compound; space group; case; experimental value; functional; remark; result
HfTi2O; Cmmm; (100) surface, 6.9 Å film; -; r²SCAN+D3(BJ); -; surface energy 2.40 J/m²
LaO4V; I4_1/a, No. 88; (001)-oriented surface, 5.9 Å slab; -; DFT-LDA; -; electron affinity 3.80 eV
Cu2GeMnS4; I-42m, No. 121; Hg substitutional on Cu (Hg_Cu), 1-in-8 replacement; undoped Cu2GeMnS4 (orthorhombic wurtz-stannite, Pmn21): band gap = 2.21 eV (powder, diffuse reflectance UV-vis-NIR); sX-LDA; doubtful: the moment doesn't fit the electron count, so bands are partly filled on this k-mesh; "calculated widest gap near the Fermi level 1.486 eV; calculated gap between filled and empty levels 0.000 eV; net spin moment of the cell 19.5 μB; largest spin moment on one atom 4.638 μB"
SrTaF7; P21/m; (010) surface, 14.4 Å film; -; hybrid DFT (HSE06); -; electron affinity 3.28 eV
Mg5Se4Te; I-4m2, No. 119; (100)-oriented surface, 8.6 Å slab; -; MS0; -; electron affinity 2.94 eV
GaSc3Zn2; P4/mmm, No. 123; -; -; DFT (r2SCAN); -; formation energy -0.51 eV per atom
BaNi2Si; -; film, in (100) orientation,, film thickness ~10 Å; -; hybrid DFT (HSE06); -; calculated band gap 0.00 eV
PTeY2; R-3m, No. 166; neutral missing Te atom (v_Te), vs. pure elements, 28 atoms/cell; -; DFT (PBEsol); -; formation energy 3.58 eV
In3Sc2; P4/m, No. 83; (100)-oriented surface, 10.6 Å slab; -; DFT (PBEsol); -; density of states within about 0.2 eV of the Fermi level 0.944 states/eV per atom
Zr4PtAg; P4/mmm; (101) surface, 9.5 Å film; -; DFT (PBEsol); -; work function 3.30 eV
hexagonal B2Ti; -; Ga substitutional on Ti (Ga_Ti), 1-in-8 replacement; -; DFT (r2SCAN); -; density of states within about 0.4 eV of the Fermi level 0.137 states/eV per atom
CoGe2Zr2; C2/m, No. 12; (010)-oriented surface, 7.9 Å slab; -; DFT (r2SCAN); -; surface energy 2.19 J/m²